First-principles data

r²SCAN predicts that SrAg5Bi3 (P1) has a mean atomic volume of 26 Å3/atom.
GGA-PBEsol gives Zr2Co2NiCuAl2 (R3m) a shear modulus of 56 GPa and a modulus of elasticity of 151 GPa.
r2SCAN+rVV10 gives AgSbTe3 (C2/m) a mean atomic volume of 29 Å3/atom.
r²SCAN predicts that the BiCr2O5 (001) surface (P2_12_12_1) has an E_surf of 1.1 J/m2.
r2SCAN+U predicts that SrMnWO6 (P-1) has a volumetric mass density of 5.59 g/cm^3 and a formation energy ΔE_cp relative to the most competing phases of 54 meV/atom.
r2SCAN+U gives Mn2F7 (Cmmm) a maximum local magnetic moment of 3.08 μ_B, a magnetic polarization J of 0.00 T and an energetic preference for ferromagnetism over the lowest-lying alternative ordering of -5 meV per magnetic atom.
r²SCAN predicts that YTa3N6 (C2/m) has a volumetric mass density of 8.56 g/cm^3, a formation energy ΔE_cp relative to the most competing phases of 112 meV/atom and a cohesion energy of 7.00 eV atom⁻¹.
r²SCAN predicts that TbMgPb (I4/mmm) has a mean atomic volume of 26 Å3/atom.
r²SCAN gives the W2O3 (0001) surface (R-3c) an E_vac − E_F of 4.5 eV.
r2SCAN+rVV10 predicts that Cu2HgBeO5 (P-4m2) (remark: without spin-orbit coupling) has a computed band gap of 0.1 eV.
r2SCAN+rVV10 gives PdCu2Sb2 (Pmn2_1) a formation energy per atom of -0.2 eV atom⁻¹.
r2SCAN+rVV10 gives Zn3O2Se (P61) a volumetric mass density of 5.84 g/cm^3, a formation energy ΔE_cp relative to the most competing phases of 117 meV/atom and a cohesion energy of 3.51 eV atom⁻¹.
spin-polarised G0W0 from HSE06 predicts that Mg3Ni3Fe2O9 (P31m) (start: HSE06) has an E(lowest unoccupied d) − E_CBM (G₀W₀/HSE06) of 0.00 eV.
HSE predicts that KLaRe2O6 (Pmn2_1) has a maximum local magnetic moment of 1.28 μ_B, a magnetic polarization J of 0.00 T and an energetic preference for ferromagnetism over the lowest-lying alternative ordering of -411 meV per magnetic atom.
When Gd2InGe2 (P4/mbm) is measured, the volume is 22.78 Å³/atom (120 K, diffraction). r²SCAN gives Gd2InGe2 (P4/mbm) a mean atomic volume of 23 Å3/atom.
Experimentally, CoSe2 (Pa-3) has a density of 7.09 g/cm³ (trogtalite, pyrite type, cubic). r2SCAN+rVV10 predicts that cubic CoSe2 (Pa-3) has a volumetric mass density of 7.18 g/cm^3, a cohesion energy of 3.82 eV atom⁻¹ and a total DOS at the Fermi energy of 0.279 per eV per atom.
r²SCAN predicts that the LiMgSc3V2N6 (0001) surface (R3m) has an E_surf of 0.4 J/m2.
r2SCAN+rVV10 predicts that In2GeTe4 (P1) has a formation energy per atom of -0.3 eV atom⁻¹.
r²SCAN predicts that the (10-10) surface of D019 Fe3Ge (P63/mmc) has an E_surf of 1.5 J/m2.
r²SCAN predicts that Ti3SnN (Pm-3m) has a mean atomic volume of 15 Å3/atom.
r²SCAN predicts that Nb5Si2 (P2_1/m) has a magnetic moment per atom of 0.0 Bohr magnetons per atom.
r²SCAN gives Sc5MgSi (C2/m) a maximum local magnetic moment of 0.51 μ_B, a magnetic polarization J of 0.11 T and a magnitude of the spin polarisation P at the Fermi energy of 1 %.
r²SCAN gives TaFeRuSi (F-43m) a shear modulus of 77 GPa and a modulus of elasticity of 210 GPa.
r²SCAN predicts that ZrTa4Mn5 (R-3m) has a volumetric mass density of 12.54 g/cm^3, a formation energy ΔE_cp relative to the most competing phases of 65 meV/atom, a cohesion energy of 5.43 eV atom⁻¹ and a total DOS at the Fermi energy of 0.37 per eV per atom.